Calculated properties

| compound | space group | case | functional | volume per atom [Å^3/atom] | lab value |
|---|---|---|---|---|---|
| Ta3Nb2C5 | R-3m | +0.5% biaxial strain in the (0001) plane | PET-MAD-S 1.6 (machine-learned potential) | 11.3 | - |
| Ba2FeI6 | Fm-3m | - | LDA | 32.4 | - |
| Sr2AlBiO6 | Fm-3m | at 6 GPa | GGA-PBEsol | 12.1 | - |
| ordered SnS0.5Te0.5 | R-3m | - | LDA | 26.6 | - |
| CuMnSe2 | P3m1 | - | GGA-PBEsol | 22.0 | - |
| Cu2ZnSnS4 | I-42m | - | revPBE+D3(BJ) | 19.3 | Cu2ZnSnS4 (I-4): volume 20.02 Å³/atom (293 K, diffraction) |
| Pb9Si | R3m | - | GGA-PBEsol | 38.8 | - |
| delta3-MoN | - | - | rev-vdW-DF2 | 10.0 | volume 10.01 Å³/atom (diffraction) |
| B1 AlN | - | at 3 GPa | PW91 | 8.3 | AlN (P63mc) at ambient pressure: volume 10.43 Å³/atom (diffraction) |
| V3PdCu3Zn | P4mm | - | PET-MAD-S 1.6 (machine-learned potential) | 12.9 | - |
| Pb4SnSeTe4 | R3m | - | GGA-PBEsol | 31.9 | - |
| RuAl2 | I4/mmm | +2% strain applied along the [100] axis | SevenNet-0 (machine-learned potential) | 14.1 | - |
| antifluorite Cu2S | - | - | AM05 | 13.8 | Cu2S (P43212): volume 15.02 Å³/atom (diffraction) |
| perovskite BaZrS3 | Pnma | -3% biaxial strain in the (010) plane | GGA-PBE | 24.4 | - |
| AsB3O6 | C2 | +1% strain applied along the [001] axis | r²SCAN | 10.8 | - |
| HgCd2S2Se | P3m1 | biaxial ε∥ = -1.6%, (0001) plane | Stillinger-Weber (force field) | 25.3 | - |